{"formula": "trigonal GeS2", "sg": "P-3m1", "xc": "DFT (r2SCAN)", "average volume per atom [Å3/atom]": 20.8, "experimental value": "GeS2 (I-42d): volume = 22.88 Å³/atom (diffraction)"}